DFT results

When Ba2SnPbO6 (R3) is calculated with MACE-MPA-0 (machine-learned potential), the formation energy per atom is -2.04 eV atom⁻¹. We ran PBEsol on TiOs2Ge (Fm-3m) and found that its formation energy per atom is -0.39 eV atom⁻¹. We ran HSE06+D3 on CNH6F (R3m) (+0.5% equibiaxial strain in (0001)) and found that its calculated Eg is 8.00 eV. We ran HSE06+D3(BJ) on Ti2SnSe6 (P-3m1) and found that its volume is 21.9 Å^3/atom. We ran PET-MAD-S 1.6+D3(BJ) (machine-learned potential) on ordered Hg0.75Mg0.25Se0.25Te0.75 (Pmm2) (remark: without LO-TO splitting) and found that its ω_max(Γ) is 257 1/cm. When CaZr2TeO8 (Cmmm) (-1.5% equibiaxial strain in (001)) is calculated with HSE06, the calculated direct band gap is 4.609 eV, the strain energy Es is 6.017 meV atom⁻¹ and the ⟨σ∥⟩ (tension positive) is -5.130 GPa. We ran LDA on rhombohedral Al4C3 (+1.5% equibiaxial strain in (11-20)) and found that its calculated Eg is 1.18 eV. In the lab, unstrained Al4C3 (R-3m) shows a band gap of 2.3 eV (single crystal, optical absorption). When LuF3 (P-3m1) is calculated with WC, the calculated Eg is 6.73 eV. We ran r2SCAN on V4InGa (C2/m) and found that its average nearest-neighbor distance at the 12-coordinate V site is 2.777 Å. We ran PBEsol on FePtCu2 (P4mm) and found that its magnetic moment is 0.74 μ_B/atom. We ran PET-OMat-S (machine-learned potential) on ordered Na0.5Li0.5BeP (P-3m1) and found that its formation energy per atom is -0.52 eV atom⁻¹. We ran r2SCAN on CsOsF6 (R-3m) (applied [1-100]–[11-20] shear of +3.6%) and found that its largest on-site spin moment is 1.674 μ_B, its strain energy Es is 0.754 meV atom⁻¹ and its shearing stress is 0.362 GPa. When Mg2Hg4Se3S3 (P1) is calculated with PET-OMAD-S (machine-learned potential) (remark: without LO-TO splitting), the ω_max(Γ) is 346 1/cm. We ran r2SCAN on IrIn6 (P4/mmm) (under 2 GPa) (remark: without LO-TO splitting) and found that its ω_max(Γ) is 167 1/cm. When MgGa2Se2Te2 (C2) (+2% equibiaxial strain in (100)) is calculated with r2SCAN, the volume is 29.7 Å^3/atom. We ran HSE06 on Ta2MoO8 (Cmm2) (fixed V2MoO8 cell) and found that its calculated Eg is 2.92 eV.